{"formula": "YNaSSe", "sg": "Cmm2", "case": "on the lattice of YAgSSe", "xc": "MACE-MPA-0 (machine-learned potential)", "remark": "without LO-TO splitting", "highest zone-center phonon frequency [cm⁻¹]": 387}
{"formula": "Co2CsP2", "sg": "I4/mmm, No. 139", "xc": "DFT-HSE06", "lowest optical phonon at the zone centre (negative if imaginary) [cm⁻¹]": 72.52}
{"formula": "As2Ba3", "sg": "P-3m1, No. 164", "xc": "DFT-PBEsol", "volume [Å³ per atom]": 36.3}
{"formula": "H6Mg2Sr", "sg": "P-31m, No. 162", "case": "ε_biax = -1.5% in the (11-20) plane", "xc": "vdW-DF-C09", "remark": "without LO-TO splitting", "highest zone-center phonon frequency [cm⁻¹]": 1369}
{"formula": "HfIn2Tl", "sg": "I-4m2, No. 119", "xc": "DFT-PBEsol", "elastic constant C13 [GPa]": 52.36, "elastic constant C33 [GPa]": 131.5, "elastic constant C44 [GPa]": 41.02, "Poisson's ratio (Hill average)": 0.285, "longitudinal speed of sound in a polycrystal [km/s]": 3.451, "transverse speed of sound in a polycrystal [km/s]": 1.892}
{"formula": "Ca2HgSi", "sg": "Fm-3m, No. 225", "xc": "DFT-HSE06", "remark": "without LO-TO splitting", "highest zone-center phonon frequency [cm⁻¹]": 186}
{"formula": "Ca2TaNO3", "sg": "Cmcm", "case": "on the lattice of Sr2TaNO3", "xc": "DFT (LDA)", "calculated band gap [eV]": 0.86}
{"formula": "zinc blende HgTe", "case": "(001) biaxial strain, ε_∥ = -4.5%, ε_⊥ = 0", "xc": "BEEF-vdW", "remark": "without LO-TO splitting", "highest zone-center phonon frequency [cm⁻¹]": 116, "observed": "HgTe (zinc blende, F-43m): highest zone-centre phonon = 116 cm⁻¹ (film, 1.5 K, resonant Raman scattering)"}
{"formula": "AuGaZr", "sg": "C2/m, No. 12", "xc": "DFT-PBEsol", "density of states within about 0.2 eV of the Fermi level [states/eV per atom]": 0.694, "shear modulus (Hill average) [GPa]": 55.78, "Young's modulus (Hill average) [GPa]": 148.1, "Drude plasma energy (mean over directions) [eV]": 4.029, "resistivity times mean free path, ρλ (mean over directions) [10⁻¹⁶ Ω m²]": 12.59, "Poisson's ratio (Hill average)": 0.328}
{"formula": "cubic perovskite BaMoO3", "sg": "Pm-3m, No. 221", "xc": "PBEsol+DMFT", "largest lasting moment of a d shell in the paramagnet [μB]": 0.582, "largest instantaneous moment of a d shell [μB]": 1.801, "mass enhancement of the quasiparticles": 1.597}
{"formula": "ordered Mg0.6Hg0.4Te", "sg": "R3m, No. 160", "xc": "N12", "mean electron effective mass [electron masses]": 0.06}
{"formula": "LaPd2Sn2", "sg": "C2/m, No. 12", "xc": "DFT-r2SCAN", "density [g/cm³]": 8.462, "mean distance to the nearest neighbour [Å]": 2.777, "lattice constant a [Å]": 11.31, "lattice constant b [Å]": 4.641, "lattice constant c [Å]": 4.748, "β of the conventional cell [°]": 111.9}
{"formula": "Pb4SSe2Te", "sg": "P4/mmm, No. 123", "case": "ε_biax = -0.5% in the (001) plane", "xc": "DFT (LDA)", "remark": "without LO-TO splitting", "highest zone-center phonon frequency [cm⁻¹]": 183}
{"formula": "CaPbSe2", "sg": "R-3m, No. 166", "xc": "DFT-PBEsol", "bulk modulus [GPa]": 53}
{"formula": "BiCs2PSr2", "sg": "P4mm, No. 99", "xc": "DFT (LDA)", "calculated band gap [eV]": 0.95}
{"formula": "GaMnPd2", "sg": "Fm-3m, No. 225", "xc": "optB86b-vdW", "volume [Å³ per atom]": 14.4}
{"formula": "ordered AlP0.75As0.25", "sg": "P-4m2, No. 115", "case": "ε_biax = +2% in the (001) plane", "xc": "DFT-HSE06", "remark": "without LO-TO splitting", "highest zone-center phonon frequency [cm⁻¹]": 456}
{"formula": "Pb4Se3Te3Zn2", "sg": "Cm, No. 8", "xc": "DFT (LDA)", "formation energy [eV per atom]": -0.35}
{"formula": "Al3CuLa", "sg": "I4mm, No. 107", "xc": "DFT-HSE06", "density of states within about 0.2 eV of the Fermi level [states/eV per atom]": 0.223}
{"formula": "Hf2S3Se3Zr", "sg": "P3m1, No. 156", "xc": "HSE06+D3", "lattice constant a [Å]": 3.690, "lattice constant c [Å]": 18.56, "density [g/cm³]": 5.930, "mean distance to the nearest neighbour [Å]": 2.597, "shortest distance from Hf to its first shell of neighbours [Å]": 2.549, "longest distance from Hf to its first shell of neighbours [Å]": 2.650}
{"formula": "Al3GdIn", "sg": "I4mm, No. 107", "xc": "DFT-r2SCAN", "remark": "not the ground state", "net magnetic moment [μB per atom]": 1.46}
{"formula": "AlMo2W", "sg": "Fm-3m, No. 225", "xc": "DFT-PBEsol", "remark": "without LO-TO splitting", "highest zone-center phonon frequency [cm⁻¹]": 325}
{"formula": "Ge2LaO10Sc2Y", "sg": "C2, No. 5", "xc": "DFT-r2SCAN", "density [g/cm³]": 4.944, "mean distance to the nearest neighbour [Å]": 1.867, "lattice constant a [Å]": 6.807, "lattice constant b [Å]": 9.178, "lattice constant c [Å]": 7.236, "β of the conventional cell [°]": 112.2}
{"formula": "Mg3STe3Zn", "sg": "R3m, No. 160", "xc": "TPSS", "remark": "doubtful: it includes the strain energy of another functional's geometry", "formation energy [eV per atom]": -0.88}